DFT results

tetragonal HgMnSeTe (P4̄m2) / PET-OMat-S (machine-learned potential) (remark: not the ground state) / cell volume per atom 30.9 Å³ per atom
cubic VCoSi (F4̄3m) / DFT-LDA / cell volume per atom 12.6 Å³ per atom [experimental value: VCoSi (Pnma): volume = 12.23 Å³/atom (293 K, diffraction)]
monoclinic C₂H₆Hg₂O₆S₂ (C2/c) / rVV10 / cell volume per atom 12.7 Å³ per atom
monoclinic Cd₄ZnHgSe₅Te (Cm), uniaxially strained by +1.5% along [001] / Stillinger-Weber (force field) / cell volume per atom 28.0 Å³ per atom